1. rhombohedral Mg₂LaTaO₆ (R-3), under biaxial strain of -2% in the (0001) plane: MACE-MPA-0 (machine-learned potential) V/N 12.8 A^3/atom
2. K2SeBr6 (Fm-3m), +0.5% uniaxial strain along [110]: DFT-PBE E(ε) − E(0) 0.024 meV per atom, applied uniaxial stress (σ > 0 for tension) 0.069 GPa
3. trigonal GaVC₂ (P3m1), -1.5% [0001] uniaxial strain: DFT-PBE computed direct gap Eg,dir 1.167 eV
4. Sc2InAlO6 (R3), at 6 GPa: WC computed direct gap Eg,dir 3.899 eV
5. tetragonal ordered ZnGe₀.₂₅Si₀.₇₅As₂ (P-4): MACE-MPA-0+D3(BJ) (machine-learned potential) (remark: without LO-TO splitting) top zone-centre optical mode 391 cm⁻¹
6. epsilon-cobalt monosilicide: DFT-PBE ΔEf -0.61 eV/atom [measured: formation enthalpy = -100.42 kJ/mol]
7. Fe2P-type barium chloride, -2% [0001] uniaxial strain: DFT-PBEsol static dielectric constant κ 10.4 [measured: unstrained BaCl2 (Pnma): static permittivity = 9.81 (298 K)]
8. tetragonal Sn₂ScTaO₆ (P4/mmm): DFT-PBEsol computed direct gap Eg,dir 1.552 eV
9. hexagonal IrCo₃ (P-6m2), under biaxial strain of +2% in the (0001) plane: revTPSS electronic density of states near the Fermi level (within about 0.2 eV) 1.136 states/eV per atom, Fermi-surface average of vF 2.753 10⁵ m/s, near-EF spin polarization -20.04 %, maximum local spin moment 1.743 Bohr magnetons
10. Cu2InGaSe4 (I-4), -1.5% biaxial strain in the (001) plane: CHGNet 0.3.0 (machine-learned potential) E(ε) − E(0) 0.745 meV per atom, mean in-plane stress (negative in compression) -0.350 GPa
11. monoclinic Y₂HfTiO₇ (Cm), under biaxial strain of +1% in the (100) plane, other dimensions fixed: DFT-PBEsol average distance from each atom to its closest neighbor 1.949 angstrom, shortest bond length from Hf to its first coordination sphere 1.957 angstrom, maximum first-shell bond length around hafnium 2.005 angstrom
12. orthorhombic Li₃PS₂Se₂ (Fmm2), -4.5% [001] uniaxial strain: DFT-PBEsol hole effective mass mh* harmonically averaged over directions 1.125 m_0
13. rock-salt zirconium nitride (Fm-3m), +2% [110] uniaxial strain: DFT-PBEsol V/N 11.8 A^3/atom [measured: unstrained ZrN (Fm-3m): volume = 11.99 Å³/atom (diffraction)]
14. WMoS3Se (Cm), -1.5% biaxial strain in the (100) plane: PET-OMat-S+D3(BJ) (machine-learned potential) V/N 17.7 A^3/atom
15. monoclinic Ti₃Nb₂Cr₃N₈ (Pm), under biaxial strain of +3.6% in the (010) plane, other dimensions fixed: DFT-PBEsol average distance from each atom to its closest neighbor 2.094 angstrom, shortest bond length from Ti to its first coordination sphere 2.048 angstrom, maximum first-shell bond length around titanium 2.277 angstrom
16. trigonal Ga₄Al₂N₃P₃ (P3m1): DFT-PBEsol computed Eg 0.00 eV
17. trigonal Sn₃S₄Se₂ (P-3m1), under biaxial strain of +0.75% in the (0001) plane: B3LYP computed Eg 1.92 eV
18. LiCu2H6 (P321): PET-OMat-S (machine-learned potential) bulk elastic modulus 60 GPa
19. Sc2MnRh5B2 (P4/mbm): DFT-PBE cell parameter a 9.338 angstrom, unit-cell edge length c 3.084 angstrom [measured: a = 9.371, c = 3.059 Å]
20. monoclinic IrCuAs₂I₂ (P2₁/c): PBE+D3(BJ) cell parameter a 6.419 angstrom, lattice parameter b 6.306 angstrom, unit-cell edge length c 6.356 angstrom, density 8.512 g/cm3, average distance from each atom to its closest neighbor 2.550 angstrom, conventional-cell β 90.69 °
21. L1₂-ordered Pt₃Ag: DFT-r2SCAN (remark: doubtful) Fermi-surface average of vF 4.238 10⁵ m/s
22. Ta3Ti2C5 (C2/m): DFT-r2SCAN cell parameter a 9.870 angstrom, lattice parameter b 4.423 angstrom, unit-cell edge length c 6.979 angstrom, density 10.76 g/cm3, average distance from each atom to its closest neighbor 2.186 angstrom, conventional-cell β 135.0 °
23. trigonal ScCu₂GaO₄ (P312): DFT (LDA) CBM effective mass 0.58 m_0
24. C11b tungsten disilicide, -2.4% [110] uniaxial strain: DFT-PBEsol mean transverse strain ε_trans 0.355 %
25. tetragonal Na₃AsTe₄ (P-42₁c): SevenNet-l3i5 (machine-learned potential) V/N 31.3 A^3/atom
26. GaAl5N5As (P3m1): rVV10 computed Eg 0.00 eV
27. trigonal NbSi₃C₂Ge₂ (P3m1): GFN1-xTB (tight binding) electronic density of states near the Fermi level (within about 0.2 eV) 0.964 states/eV per atom, Voigt–Reuss–Hill shear modulus 30.43 GPa, aggregate Young's modulus Y (VRH) 82.62 GPa, C11 129.6 GPa, C12 55.68 GPa, C13 85.84 GPa
28. tetragonal ordered SrHf₀.₅Ti₀.₅O₃ (I4/m), under biaxial strain of +0.8% in the (110) plane: PET-MAD-S 1.6 (machine-learned potential) V/N 12.9 A^3/atom
29. hexagonal ordered Hf₀.₅Zr₀.₅ (P-6m2), under biaxial strain of -4.5% in the (0001) plane, other dimensions fixed: TPSS computed Eg 0.00 eV
30. Ta2AsP (Imm2), -0.5% uniaxial strain along [010]: DFT-PBE cell parameter a 3.387 angstrom, lattice parameter b 3.403 angstrom, unit-cell edge length c 11.62 angstrom, density 11.60 g/cm3, average distance from each atom to its closest neighbor 2.561 angstrom, shortest bond length from Ta to its first coordination sphere 2.534 angstrom
31. orthorhombic NbSi (Cmmm): DFT-PBEsol V/N 15.4 A^3/atom
32. Zn6STe5 (Cm), +2% biaxial strain in the (010) plane: DFT (LDA) computed Eg 0.40 eV